Task: estimate the Stillinger-Weber (force field) result for 4H-ZnS (P63mc) (-1.6% biaxial strain in the (0001) plane).
Answer: elastic strain energy 3.955 meV atom⁻¹ and average in-plane normal stress (+ tensile, − compressive) -2.248 GPa

Q: What does SevenNet-l3i5 (machine-learned potential) give for WGeSi (Cm) (uniaxial strain ∥ [010]: -3%)?
A: The cell volume per atom is 14.4 Å³ per atom.

Task: estimate the SevenNet-l3i5 (machine-learned potential) result for ordered PtGe0.375Si0.625 (Pm).
Answer: cell volume per atom 16.1 Å³ per atom

Q: What does PBE give for Ti3SiO8 (C2/m) (remark: doubtful)?
A: The average electron effective mass is 0.93 m₀.

Task: estimate the PBE result for PbPd5Si (R3m) (at the lattice parameters of Pd5PbGe).
Answer: average nearest-neighbor distance ⟨dNN⟩ 2.523 Å and avg. NN distance at the Si site (11 neighbors) 2.765 Å

Q: What does PBE give for In5Fe5Zr4Sc (R3m)?
A: The maximum site-projected spin moment is 1.560 Bohr magnetons.

Task: estimate the GFN1-xTB (tight binding) result for GeSi13 (R3m).
Answer: compression modulus 83 GPa

Task: estimate the PBEsol result for Mo2SeTe3 (P3m1) (remark: doubtful: it includes the strain energy of another functional's geometry).
Answer: E_f -0.39 eV atom⁻¹

Q: What does GFN1-xTB (tight binding) give for ordered Sn0.2Si0.8C (P3m1) (biaxial ε∥ = +0.75%, (0001) plane)?
A: The hole effective mass (harmonic mean over directions) is 1.163 m₀, the elastic strain energy is 1.981 meV atom⁻¹ and the average in-plane normal stress (+ tensile, − compressive) is 3.587 GPa.

Task: estimate the PET-OMat-S (machine-learned potential) result for AlScY2Ba4Se10 (Cm).
Answer: VRH shear modulus G 15.88 GPa, Young's modulus (Voigt–Reuss–Hill average) 40.36 GPa, ν_VRH 0.271, longitudinal sound velocity vl (polycrystalline) 3.242 km s⁻¹, polycrystalline transverse sound velocity 1.818 km s⁻¹ and θD from the mean sound velocity 192.8 K

Task: estimate the HSE06@PBE result for paraelectric lithium tantalate.
Answer: computed band gap 5.17 eV
In the lab, LiTaO3 (R3c) shows a band gap of 4.6 eV.

Task: estimate the PBEsol result for AlGaInP3 (P3m1) (at the lattice parameters of InGaAlAs3).
Answer: VRH shear modulus G 38.44 GPa, Young's modulus (Voigt–Reuss–Hill average) 89.82 GPa, stiffness matrix element C11 99.81 GPa, stiffness matrix element C12 19.71 GPa and stiffness matrix element C13 13.84 GPa

Q: What does MACE-MPA-0 (machine-learned potential) give for CaCO3 (R-3c) (at 5 GPa) (remark: without LO-TO splitting)?
A: The ω_max(Γ) is 1427 cm-1.
Experimentally, CaCO3 (calcite, R-3c) has a highest zone-centre phonon of 1440 cm⁻¹ (powder, film, micro-Raman).

Task: estimate the rev-vdW-DF2 result for manganese phosphorus trisulfide (MnPS3) (C2/m).
Answer: magnetic moment per atom 0.00 μB per atom

Q: What does PBE give for tetragonal perovskite strontium zirconate?
A: The computed band gap is 3.73 eV.

Q: What does PET-OMAD-S (machine-learned potential) give for InBPSb (R3m)?
A: The VRH shear modulus G is 42.61 GPa, the Young's modulus (Voigt–Reuss–Hill average) is 107.2 GPa, the stiffness matrix element C11 is 134.4 GPa, the stiffness matrix element C12 is 39.33 GPa, the stiffness matrix element C13 is 37.66 GPa and the stiffness matrix element C33 is 171.0 GPa.

Q: What does MACE-MPA-0 (machine-learned potential) give for Mn5S4Se (Cm)?
A: The compression modulus is 31 GPa.

Task: estimate the r²SCAN result for ordered ZnS0.625Se0.375 (P3m1) (uniaxial strain ∥ [1-100]: -2%).
Answer: cell parameter a 3.829 Å, c 25.52 Å, mass density 4.651 g/cm³, average nearest-neighbor distance ⟨dNN⟩ 2.352 Å, shortest Se–neighbor distance in the first coordination shell 2.404 Å and maximum first-shell Se–neighbour separation r_max 2.455 Å

Q: What does LDA give for PtTaSe4 (C2/m) (under 1 GPa)?
A: The computed band gap is 0.00 eV.

Task: estimate the PBE result for Ti2YLaO6 (Fm-3m) (remark: doubtful: it includes the strain energy of another functional's geometry).
Answer: E_f -3.04 eV atom⁻¹

Q: What does PBEsol give for zirconium silicate (ZrSiO4) (P4/mmm)?
A: The cell volume per atom is 9.5 Å³ per atom.
Experimentally, ZrSiO4 (I41/amd) has a volume of 10.91 Å³/atom (diffraction).

Task: estimate the HSE03 result for PtAs2 (Pa-3).
Answer: computed band gap 0.38 eV
Experimentally, it has a band gap of 0.8 eV (polycrystal, thermal gap, approximate, sintered sample, from 700-1000 K data, resistivity vs temperature).

Task: estimate the PBEsol result for ZrHf2SiO8 (Cmmm).
Answer: average electron effective mass 0.94 m₀

Task: estimate the GW (G0W0 from PBE) result for YGaAlN3 (P3m1).
Answer: computed direct gap Eg,dir 2.381 eV

Task: estimate the HSE06@PBE result for ordered Hg0.5Zn0.5S (Cm) (biaxial ε∥ = +0.8%, (001) plane).
Answer: computed direct gap Eg,dir 1.457 eV

Task: estimate the PBEsol result for RbCsTeI6 (F-43m) (uniaxial strain ∥ [001]: +4.5%).
Answer: cell volume per atom 43.8 Å³ per atom

Task: estimate the r²SCAN result for wurtzite AlP (P63mc).
Answer: longitudinal sound velocity vl (polycrystalline) 8.210 km s⁻¹, polycrystalline transverse sound velocity 4.643 km s⁻¹ and θD from the mean sound velocity 561.8 K
When AlP (F-43m) is measured, the Debye temperature is 687 K (300 K).

Task: estimate the PBEsol result for TaTi3Si3Ge (Pm).
Answer: shortest Ta–neighbor distance in the first coordination shell 2.576 Å and maximum first-shell Ta–neighbour separation r_max 2.944 Å

Task: estimate the PBEsol result for Ti3Sr2BaO9 (P-3m1) (biaxial ε∥ = +2.25%, (0001) plane) (remark: doubtful: the result may have an error that comes from the set-up or the analysis).
Answer: average electron effective mass 0.56 m₀

Task: estimate the LDA result for hafnium ditelluride (HfTe2) (P-3m1).
Answer: DOS within ~0.2 eV of EF 0.304 states/eV per atom and avg. Fermi velocity vF 5.532 10⁵ m/s

Task: estimate the HSE06 result for an atomically thin sheet of copper(II) chloride (CuCl2) (uniaxially strained in-plane by +3%, normal to a shortest lattice vector) (remark: doubtful).
Answer: magnetic moment per atom 0.33 μB per atom

Q: What does PBE give for Mn2SSe (P3m1) (remark: doubtful: it includes the strain energy of another functional's geometry)?
A: The E_f is -0.37 eV atom⁻¹.